First-principles data

Cd3HgSeTe3 (R3m) was studied in PBEsol0, where its computed band gap equals 1.33 eV. GaPO4 (Pnma) (on the lattice of InPO4) was studied in r2SCAN meta-GGA (remark: doubtful), where its hole mass (harmonic mean over directions) equals 2.438 m_e. Within PBE+D3(BJ), W2MoReSe8 (P3m1) (at 2 GPa) is found to have a net moment of 0.00 μB/atom. Ga3AsSb2 (I-4m2) was studied in MACE-MPA-0+D3(BJ) (machine-learned potential), where its lowest optical phonon at the zone centre (negative if imaginary) equals 53.76 cm⁻¹. Within r2SCAN meta-GGA, Hf3NbO8 (P-4m2) is found to have a density of 9.654 g/cm³, a mean distance to the nearest neighbour of 2.046 Å, a lattice constant a of 3.558 Å, a lattice constant c of 10.28 Å and a mean distance from the Nb site to its 4 nearest neighbours of 2.034 Å. NiFe (R-3m) was studied in LDA (VWN), where its density of states within about 0.2 eV of the Fermi level equals 1.231 states/eV per atom, its spin polarisation near the Fermi level equals -46.99 % and its largest spin moment on one atom equals 2.547 μB. Experimentally, NiFe (alloy, Fm-3m) has an ordered moment of 2.6 μB (for Fe, neutron diffuse scattering). Within r2SCAN meta-GGA, Ge2ZrSiO6 (P4/mmm) (remark: doubtful) is found to have a hole mass (harmonic mean over directions) of 1.485 m_e. Li2InSn (Fm-3m) was studied in DFT (PBEsol), where its computed band gap equals 0.00 eV. Within DFT (PBEsol), Hf2ZrNiSi4 (Pm) is found to have a volume of 15.9 Å³/atom. Within DFT (PBEsol), MgPbO3 (R3c) is found to have a mean electron mass of 0.27 m_e. Within SevenNet-0 (machine-learned potential), SnSi3O8 (P-4m2) (remark: without LO-TO splitting) is found to have a top optical phonon of 1171 cm-1. Within MACE-MPA-0 (machine-learned potential), TaNb2VO10 (P-4) (-3.6% biaxial strain in the (001) plane, other dimensions held) (remark: doubtful) is found to have an energy relative to the unstrained cell of 13.18 meV/atom and a mean in-plane stress, positive in tension of -3.715 GPa.